Simulation summary

According to PBEsol, fully quasi-harmonic, Ag₂ZnCl₄ [Fd3̄m] has a fully quasi-harmonic average linear thermal expansivity at 300 K using the PBEsol functional of 15.1 ×10⁻⁶ K⁻¹.

At the DFT-r2SCAN level, Si: silicon with 1 B and 2 O added, and 2 Si removed, in charge state −1, structure 9dbece shows a total energy change from the initial state of -1.60 eV.

According to DFT-PBEsol, F adsorbed on the Si-terminated 3C-SiC(111) surface (remark: counted from the hydrogen-terminated face) has a surface stress change of -0.0828 N/m.

At the r2SCAN+rVV10 level, TlLaTe₄ [P4/nbm] shows a net spin moment of 0.00 μ_B/atom.

At the DFT-r2SCAN level, K₃Bi₄Te₈ [R3̄m] shows a net spin moment of 0.00 μ_B/atom.

At the DFT code (r2SCAN, Freysoldt) level, the Sn point defect in the Al₂₈Ga₁₉In₁N₄₈ host shows an energy depth of the (+/−) defect level of -0.0990 eV, a correlation energy U of the defect center of 0.285 eV and an optical ionization energy of 1.12 eV.

At the DFT-HSE06 level, GaRhF₆ [R3̄] shows a net spin moment of 0.00 μ_B/atom.

At the DFT-r2SCAN level, CrMn₃NiSb₄ [Pm] shows an atomic volume of 20.2 Å^3/atom.

At the VASP (PBEsol with hybrid band edges) level, Ga-doped Ge with a doping level of 10^20.27 cm⁻³ and a growth temperature of 800 °C shows a log₁₀ of the free-hole density n_h in cm⁻³ of 20.27.

According to DFT-r2SCAN, La2Rh2Pb [Cmmm] has an atomic volume of 24.7 Å^3/atom.

At the HSE06+D3 level, CsAs₄O₆F [C2] shows a calculated smallest direct gap of 2.69 eV and a crystallographic density D_x of 3.80 g/cc.

According to VASP (PBEsol), −0.3%-strained Si containing 5×10¹⁶ Bi atoms/cm³ has a binding energy of 44.5 meV, a √⟨r²⟩ of 2.59 nm and a carrier freeze-out point of 127 K.

According to B3LYP-D3(BJ) saddle energies with OrbMol vibrations in transition-state theory, SiH2Me(NMe2), 300 °C has a log10 selectivity towards oxide of 6.60.

According to HSE (33% exact exchange) defect and phase energies in mass action, GaP, doped with 10^17.5 cm⁻³ C and 10^17.3 cm⁻³ S, grown at 1000 °C with anion share 0 has a log₁₀(solubility/cm⁻³) of 16.28 and a thermodynamic supersaturation of 0.543 eV.

At the DFT-r2SCAN level, Ho₂RuPt [P2₁/m] shows a crystallographic density D_x of 11.72 g/cc, a decomposition energy ΔE_d (compound minus competing phases) of 104 meV per atom and a DOS at E_F of 0.70 per eV per atom.

According to DFT-r2SCAN, the (100) surface of rock-salt ZrN [Fm-3m] has a surface energy σ of 1.59 J m-2.

At the DFT-HSE06 level, orthorhombic dicalcium germanide shows a calculated electronic band gap of 0.74 eV.

According to DFT-r2SCAN, hafnium selenite [Pa3̄] has an atomic volume of 17.6 Å^3/atom.

According to DFT-HSE06, MgGeTeO₆ [P3̄1c] has a calculated smallest direct gap of 4.85 eV and a calculated band gap with SOC of 4.77 eV.

According to DFT-HSE06, BaBiO₂I [Cmcm] has a calculated smallest direct gap of 4.23 eV.

According to DFT-PBE, the MOS structure with WC gate, 1.4 nm HfO₂ dielectric and 0.7 nm SiO₂ interlayer (1 Sc in the capping plane, 3 N in the O plane) has a W_sep of 6.96 J m-2.

According to our DFT code (PBE-D3), Zn-MOF-74 with Ni substituted at 1 of the six metal sites and H on the linker rings has an E_bind(PH₃) of 91.1 kJ/mol, an E_bind(CO₂) of 34.9 kJ/mol, a mass per unit volume of 1.23 g/cc and a diameter of the largest free sphere (D_f) of 11 Å.

At the DFT-PBE level, Y₃Sn [Pm3̄m] shows an atomic volume of 28.2 Å^3/atom.

At the DFT-r2SCAN level, Ra3Pd8 [R3m] shows an atomic volume of 23.2 Å^3/atom.

According to DFT-r2SCAN, Li₁₅Mg₂Ga₁₅O₃₂ [R3̄m] has a formation energy per atom of -2.22 eV atom⁻¹.

At the DFT code and PySCF (periodic CASCI) level, the Mn(IV) impurity center in a Rb₂GeF₆ host under 7 GPa of applied pressure shows a ²E doublet excited-state energy of 1.797 eV, a Stokes shift energy of the ⁴T_2 level of 0.405 eV and an emission energy of 1.797 eV.

Experimentally, ZrGeTe (P4/nmm) has a volume of 21.42 Å³/atom (diffraction). According to r2SCAN+rVV10, ZrGeTe [I4/mmm] has an atomic volume of 21.7 Å^3/atom.

According to r2SCAN+rVV10, the (110) surface plane of CsCl-type ScPd has a vacuum work function of 3.70 eV.

According to DFT-r2SCAN, Ni₂RuZnGa₂ [P4/mmm] has an atomic volume of 12.4 Å^3/atom.

According to our DFT code (r2SCAN), WS₂:Nb ([Nb] = 10^19.8 cm⁻³, growth temperature 1100 °C, anion share 0.65) (remark: in holes, at the solubility limit) has a log10 of the maximum achievable doping in cm⁻³ of 20.78.

According to our DFT code (PBEsol), MoS2: monolayer MoS2 with 3 O added, structure 9cad2b has a total energy change from the initial state of -4.28 eV.

At the DFT-r2SCAN level, TlCaP₃O₉ [P6̄c2] shows a net spin moment of 0.00 μ_B/atom.